Calculated properties

formula, space group, method, result, experimental value
CoGeO3, R3c, r2SCAN+U, net magnetization 0.00 μB/atom, -
ilmenite-type MgGeO3, -, hybrid DFT (HSE06), atomic volume 9.7 Å3/atom, volume 9.67 Å³/atom (diffraction)